Formula & Space group & Case & Theory & Remark & Result & lab value \\
\hline
orthorhombic CrMn$_5$ & Amm2 & - & PBEsol & - & formation energy 0.1 eV per atom & - \\
Sc4RhPd2Ag & R-3m & (10-10) surface, 5.3 Å film & HSE06 & doubtful: it includes the strain energy of another functional's geometry & surface energy 1.4 J/m² & - \\
cubic RuRhZnSn & F-43m & (110)-oriented surface, 4.4 Å film & HISS+SOC & doubtful: it includes the strain energy of another functional's geometry & surface energy 1.9 J/m² & - \\
cubic Ti$_3$In & Pm-3n & cadmium-on-indium substitution, 1 in 8 & PBEsol & - & density of states within about 0.4 eV of the Fermi level 1.359 states/eV per atom & - \\
monoclinic LaPd$_2$Sn$_2$ & C2/m & - & PET-OMat-S (machine-learned potential) & - & volume 24 Å³ per atom & - \\
monoclinic Rh$_2$CuAl$_8$ & C2/m & (010)-oriented surface, 6.8 Å film & r2SCAN & - & mean distance to the nearest neighbour 2.508 Å; distance between the film's outermost nuclei 4.584 Å; shortest distance between two atoms 2.441 Å & - \\
BrN$_{3}$Pb & Pnma, no. 62 & - & PBEsol & - & volume 18 Å³ per atom & - \\
AlB2-type MgB$_2$ & - & gallium-on-boron substitution, 1 in 48 & r²SCAN+rVV10 & - & density of states within about 0.4 eV of the Fermi level 0.213 states/eV per atom & - \\
tetragonal Ga$_4$N$_2$AsSb & P-4m2 & neutral gallium antisite on the antimony site, 32-atom cell, from the pure elements & MACE-MPA-0 (machine-learned potential) & doubtful: it relaxed to a cell whose proportions differ from the given one's by over 8% & formation energy -0.1 eV & - \\
tetragonal RaBe$_2$P$_2$ & I4/mmm & (100)-oriented surface, 9.4 Å film & HISS & - & ionization potential 4.3 eV & - \\
Pt6Zn8Al & R-3 & - & r²SCAN+rVV10 & - & formation energy -0.5 eV per atom & - \\
MoP & P-6m2 & - & r2SCAN & - & volume 14 Å³ per atom & volume 14.35 Å³/atom (diffraction) \\
trigonal Ga$_6$NP$_5$ & P3m1 & neutral phosphorus monovacancy (site 3 of 5), 48-atom cell & r²SCAN+D4 & doubtful: the moment doesn't fit the electron count, so bands are partly filled on this k-mesh & net spin moment of the cell 0.778 μB; largest spin moment on one atom 0.042 μB & - \\
cubic In$_2$Ge$_2$O$_7$ & - & rhenium-on-germanium substitution, 1 in 8 & r2SCAN & - & lattice constant a 9.789 Å; mean distance from the doped site to its 6 nearest neighbours 1.989 Å; change in volume per atom 1.580 % & - \\
tetragonal MgHfSb & P4/nmm & - & r2SCAN & - & volume 23 Å³ per atom & - \\
rhombohedral InGa$_4$P$_5$ & R3m & (11-20)-oriented surface, 7.8 Å film & LDA & doubtful: it includes the strain energy of another functional's geometry & surface energy 0.9 J/m² & - \\
orthorhombic ZrNiGe & Pnma & (001)-oriented surface, 10.9 Å film & r2SCAN & - & surface energy 2.5 J/m² & - \\
ThN & - & thin film exposing the (001) face, about 13 Å thick, with Zr for the outermost Th & PBEsol+SOC & - & density of states within about 0.2 eV of the Fermi level 0.431 states/eV per atom & - \\
tetragonal IrRh$_2$Ni$_5$ & I4/mmm & - & r²SCAN+rVV10 & - & density of states within about 0.4 eV of the Fermi level 1.181 states/eV per atom; spin polarisation near the Fermi level -42.04 %; largest spin moment on one atom 0.988 μB & - \\
Hg2ZnS3 & C2 & Cu substituting for Hg, 1 in 8 & r2SCAN & - & lattice constant a 6.428 Å; lattice constant b 4.456 Å; lattice constant c 9.341 Å; mean distance from the doped site to its 2 nearest neighbours 2.206 Å; change in volume per atom -2.725 % & - \\
tetragonal Mg$_3$MnO$_4$ & I4/mmm & (100)-oriented surface, 4.3 Å film & BEEF-vdW & not the ground state & net magnetic moment 0.6 μB per atom & - \\
orthorhombic Cu$_5$P$_2$ & Ibam & (110)-oriented surface, 10.2 Å film & vdW-DF3-opt1 & doubtful: it includes the strain energy of another functional's geometry & surface energy 1.1 J/m² & - \\
cubic MgYCu$_4$ & F-43m & - & r2SCAN & - & density of states within about 0.4 eV of the Fermi level 0.428 states/eV per atom & - \\
orthorhombic Ca$_3$Sn$_2$O$_7$ & Cmc2$_1$ & nitrogen-on-oxygen substitution (next to 2 Ca and 2 Sn), 1 in 14 & HSE06 & - & substitution energy 5.1 eV & - \\
orthorhombic WP$_2$ & Cmc2$_1$ & (100)-oriented surface, 9.5 Å film & HSE06 & doubtful: it includes the strain energy of another functional's geometry & surface energy 2.7 J/m² & - \\
trigonal Ti$_3$Pt$_2$NiGe$_3$ & P3m1 & (11-20)-oriented surface, 8.2 Å film & N12-SX & - & ionization potential 4.2 eV & - \\
AgBrCl & - & freestanding sheet & PBEsol & - & work function 6.4 eV & - \\
monoclinic Mg$_4$Al$_7$Ge & C2 & close pair & PBEsol & doubtful & interaction energy of the pair (negative for attraction) 0.039 eV & - \\
monoclinic Rb$_3$BAs$_2$ & C2/c & (110)-oriented surface, 6.5 Å film & PBEsol+D3 & - & electron affinity 0.9 eV & - \\
orthorhombic KScRu$_2$O$_6$ & Imm2 & (100)-oriented surface, 11.3 Å film & HSE06 & doubtful & theoretical band gap 0.7 eV & - \\
Cd2Zn3HgS5Te & P1 & - & Stillinger-Weber (force field) & - & bulk modulus 71 GPa & - \\
Tl3NbO4 & Imm2 & - & HISS & - & theoretical widest gap near the Fermi level 3.780 eV; theoretical gap between filled and empty levels 3.780 eV & - \\